Calculations on ordered Ga0.75Al0.25N (space group Cm, No. 8) (under biaxial strain of +1% in the (100) plane) with PET-MAD-S 1.6 (machine-learned potential) yield a cell volume per atom of 11 Å³ per atom. With r2SCAN+rVV10, we obtain for ordered Sc0.75Ga0.25N (space group Pmmm, No. 47) a cell volume per atom of 11 Å³ per atom. With MACE-MPA-0 (machine-learned potential), we obtain for half-Heusler HoNiSb a cell volume per atom of 21 Å³ per atom. In the lab, it shows a volume of 20.46 Å³/atom (diffraction). With MACE-MPA-0 (machine-learned potential), we obtain for the Mn-Fe-Ni compound MnFe2Ni3 (space group P2/m, No. 10) (under biaxial strain of +2% in the (001) plane) a cell volume per atom of 12 Å³ per atom.